CaCu2S2 (P-3m1, #164), point defect P_S by r2SCAN, against HSE06's band edges => donor transition level below the conduction band minimum 2.42 eV, dopant acceptor ionisation energy (E_a − E_v) 0.19 eV, distance of the deepest charge transition level from the closer band edge 0.19 eV
PbSiF6 (R-3m, #166) by HSE06+D3 => mean atomic volume 12.0 Å3/atom
H2N–Si(O)–Si–NH2 dimers at +1% strain by Quantum ESPRESSO (PBE, equivalent core) => left-atom Si 2p core level shift 1.01 eV, Si 2p chemical shift for the right-hand atom 0.54 eV
EuYAl4 (F-43m, #216) by the Hubbard-I limit (on PBEsol, with multiplets scaled to measurement) => valence of the f ion in the Hubbard-I limit 2
CaLuPt2 (110) (Pm-3m, #221) by r²SCAN => γ_surf 1.08 J/m2
RbNbB2O6 (Pmn2_1, #31) by r²SCAN => E_f -2.70 eV atom⁻¹
ordered In2Sn0.5Ge1.5O7 (R-3m, #166) by r²SCAN => E_f -1.83 eV atom⁻¹
Zn3S2Cl2 (Pmmm, #47), point defect Li_Zn by the study of a defect (r2SCAN, against HSE06's band edges, with one trapped carrier's self-interaction removed) => ΔH_f of the defect at E_F = E_VBM + E_g/2 in its most favorable growth limit 0.29 eV
Rh2Ge (Pnma, #62) by r²SCAN => total magnetic moment per atom 0.00 μ_B/atom
La2CeNiO6 (P4/mmm, #123) by r2SCAN+U => total magnetic moment per atom 0.00 μ_B/atom
tetragonal Sr2MgMoO6 by r2SCAN+rVV10 => mean atomic volume 12.2 Å3/atom [experiment: Sr2MgMoO6 (P-1): volume = 12.27 Å³/atom (diffraction)]
ZrOsP (P-62m) by r²SCAN => mean atomic volume 15.3 Å3/atom